Calculations on Li3Ge [Fm-3m] with PET-MAD-S 1.6 (machine-learned potential) yield a volume of 14.8 Å^3/atom.

With PBE+D3, we obtain for Ca3Ga2O5Cl2 [I4/mmm, tetragonal] (-1% strain applied along the [110] axis) a calculated lowest direct bandgap of 3.336 eV.

Calculations on Ga4Al2P5As [Pmm2, orthorhombic] with PET-MAD-S 1.6 (machine-learned potential) yield a volume of 20.7 Å^3/atom.

With PET-OMAD-S+D3(BJ) (machine-learned potential), we obtain for In3GaPAs3 [R3m] (+1.5% uniaxial strain along [11-20]) an energy difference ΔE with respect to the unstrained lattice of 1.135 meV/atom and a stress along the uniaxial loading direction (positive for tension) of 1.001 GPa.

With DFT-LDA, we obtain for ordered Sc0.75Al0.25N [R-3m, rhombohedral] (-1.5% strain applied along the [11-20] axis) (remark: doubtful: the gap is so narrow that the bands may be crossed or inverted) a calculated lowest direct bandgap of 1.217 eV.

With GGA-PBEsol, we obtain for CuInW2O8 [C2/c, monoclinic] (biaxially strained by -1.2% in the (100) plane) a longest In bond length in the first coordination shell of 2.228 Å and a strain perpendicular to the (100) plane of 1.253 %.

With GGA-PBEsol, we obtain for AgCuIn2 [Pmm2, orthorhombic] a formation energy of 0.10 eV atom⁻¹.

Calculations on RuFe5Pt2 [Cmmm, orthorhombic] ([100]–[010] shear strain: +2.25%) with DFT-LDA yield a net magnetic moment μ of 1.57 Bohr magnetons per atom.

Calculations on rhombohedral KNbO3 [R3m] with r2SCAN meta-GGA yield a formation energy of -2.81 eV atom⁻¹. As measured, KNbO3 (orthorhombic perovskite, Amm2) has a formation enthalpy of -1336 kJ/mol (powder, 298 K, oxide melt solution calorimetry with thermochemical cycle).

Calculations on hexagonal trilithium phosphide [P6_3/mmc, hexagonal] (biaxially strained by -0.5% in the (11-20) plane) with GGA-PBE yield a volume of 14.7 Å^3/atom. When unstrained Li3P (P63/mmc) is measured, the volume is 14.63 Å³/atom (167 K, diffraction).

Calculations on ordered GeS0.5Se0.25Te0.25 [Cm, monoclinic] (+1.5% strain applied along the [001] axis) with GGA-PBEsol yield a calculated energy gap of 0.20 eV.

Calculations on MgMnS2 [R3m, rhombohedral] with DFT-LDA (remark: not the ground state) yield a calculated energy gap of 0.49 eV.

Calculations on spinel CuV2S4 (at 1.5 gigapascals) with vdW-DF-cx yield a density of states within about 0.4 eV of the Fermi energy of 0.828 states/eV per atom, a spin polarisation of the electronic states near the Fermi level of 59.98 % and a maximum site-projected spin moment of 1.289 μB.

Calculations on ordered Cd0.5Hg0.5S [P3m1, trigonal] (+1% strain applied along the [11-20] axis) with HSE03 yield a calculated lowest direct bandgap of 0.901 eV.

Calculations on Hf2ZrSnS8 [I-42m] with HSE06@PBE yield a calculated lowest direct bandgap of 2.348 eV.

With CHGNet 0.3.0 (machine-learned potential), we obtain for anatase (titanium(IV) oxide) (biaxially strained by -0.8% in the (100) plane) a volume of 11.6 Å^3/atom. In experiments on unstrained TiO2 (I41/amd), the volume is 12.01 Å³/atom (diffraction).

With GGA-PBE, we obtain for Ni12Al4C [P4/mmm, tetragonal] a unit-cell parameter a of 3.670 Å and a c of 14.01 Å.

With GGA-PBEsol, we obtain for Ta2MoCo9 [R3m, rhombohedral] (biaxially strained by -0.8% in the (0001) plane) a strain perpendicular to the (0001) plane of 0.497 %.

With PBE+U, we obtain for LiCrIrO4 [P4_322, tetragonal] a unit-cell parameter a of 6.014 Å and a c of 8.310 Å.

Calculations on Mn2PtNi [P4/mmm, tetragonal] with GGA-PBEsol (remark: not the ground state) yield a c12 of 79.42 GPa, a c13 of 158.3 GPa, a c33 of 254.9 GPa, a c44 of 117.6 GPa, a maximum site-projected spin moment of 3.453 μB and a Poisson's ratio νH in the Hill approximation of 0.296.

With GGA-PBEsol, we obtain for a nanosheet of zirconium(IV) selenide (-1.2% uniaxial strain along the shortest lattice vector) an ionization energy of 5.43 eV.

Calculations on Fe2W [P63/mmc] with EAM (force field) yield a volume of 12.8 Å^3/atom.

Calculations on Cu3Zn2 [R-3m, rhombohedral] with PET-MAD-S 1.6 (machine-learned potential) (remark: without LO-TO splitting) yield a highest-frequency Γ mode without LO–TO splitting of 237 cm⁻¹.

Calculations on ordered Cd0.5Zn0.5Se0.75Te0.25 [Cm, monoclinic] (biaxially strained by -4.5% in the (001) plane) with HSE06@PBE yield a calculated lowest direct bandgap of 0.876 eV.

Calculations on ordered Sc0.375In0.25Al0.375N [C2/m, monoclinic] with PET-OMat-S (machine-learned potential) yield a G_Hill of 122.9 GPa and a modulus of elasticity (Hill average) of 303.8 GPa.

With PBE+U, we obtain for SrMn4InO7 [Cmc2_1, orthorhombic] a unit-cell parameter a of 6.241 Å, a length of lattice vector b of 11.35 Å and a c of 10.67 Å.

Calculations on ordered Mo0.5W0.5N [P3m1, trigonal] with r2SCAN meta-GGA yield a density of states within about 0.4 eV of the Fermi energy of 0.434 states/eV per atom and an energy measured from that of the P-6m2 ordering with an unlike-pair fraction of 12% of -1.546 meV/atom.

Calculations on InGaO3 [Cm, monoclinic] ([010]–[100] shear strain: +2.25%) with GGA-PBE (remark: doubtful) yield a hole effective mass mh* harmonically averaged over directions of 2.671 m_0.

Calculations on Cd2ZnO3 [C2/m] with r2SCAN meta-GGA yield a density of states within about 0.4 eV of the Fermi energy of 0.144 states/eV per atom.

With MEAM (force field), we obtain for B2 NiMn [Pm-3m, cubic] ((001) in-plane biaxial strain of +2%, no out-of-plane cell relaxation) a lowest Γ-point phonon frequency excluding acoustic modes (imaginary reported as negative) of 286.1 cm⁻¹.

With PBE+D3(BJ), we obtain for zirconium chloride [P2/c, monoclinic] (-1% strain applied along the [100] axis) a calculated lowest direct bandgap of 3.618 eV.

With GGA-PBEsol, we obtain for BaIr2B2 [I4/mmm, tetragonal] (remark: doubtful: it includes the strain energy of another functional's geometry) a formation energy of -0.47 eV atom⁻¹.